First-principles data

CrMnO4 (Cmmm) was studied in MACE-MPA-0 (machine-learned potential), where its mean atomic volume equals 9.9 Å3/atom. Experiment gives CrMnO4 (Cmcm) a volume of 12.84 Å³/atom (298 K, diffraction). Within r2SCAN, InPbSi (P6_3/mmc) (under 1 GPa pressure) is found to have a relative change in volume ΔV/V0 of -1.857 %. cubic perovskite SrZrO3 was studied in r2SCAN (remark: doubtful), where its hole effective mass mh* harmonically averaged over directions equals 1.308 m0. Li3Pb (Fm-3m) was studied in PBE, where its elastic stiffness constant C44 equals 30.81 GPa and its νH equals 0.233. Within PBEsol, Hg3Sb2 (Pn-3m) is found to have a mean atomic volume of 30.8 Å3/atom. hexagonal La2O3 (P-3m1) (under uniaxial strain of +1% in the [0001] direction) was studied in SevenNet-l3i5+D3(BJ) (machine-learned potential), where its E_strained − E_unstrained equals 0.448 meV per atom and its σ (uniaxial, tension positive) equals 0.889 GPa. Ni6MnS8 (Fm-3m) was studied in r2SCAN (remark: doubtful), where its E_f equals -0.43 eV/atom. Within MACE-MPA-0 (machine-learned potential), Al2Ni (Immm) (remark: doubtful) is found to have an E_f of -0.38 eV/atom. Within PBEsol, theta-Ga2Cu is found to have a bulk modulus of 83 GPa. A 2D slab of ScInS3 (cell parameters taken from ScInSe3) was studied in GLLB-SC, where its computed bandgap equals 2.17 eV. BaSrZr2S6 (P-6m2) was studied in revPBE, where its mean atomic volume equals 26.1 Å3/atom. InYAl2N4 (P3m1) was studied in PBE (remark: without LO-TO splitting), where its highest Γ-point phonon frequency equals 779 cm^-1. WAs2 (C2/m) was studied in AM05, where its mean atomic volume equals 16.5 Å3/atom. Within WC, IrAgCuIn (Pmmm) is found to have a near-Fermi-level density of states (DOS, window half-width ≈ 0.2 eV) of 0.274 states/eV per atom and an average vF of 6.718 10⁵ m/s. Sn4S5SeTe2 (Cm) ((010) in-plane biaxial strain of +4.5%) was studied in PBEsol, where its distance from selenium to the furthest atom in its first coordination sphere equals 2.745 Å and its lattice strain perpendicular to the (010) planes equals -2.033 %. Within PBEsol, PtNi3Ge2Si2 (Pm) is found to have a mean atomic volume of 13.3 Å3/atom.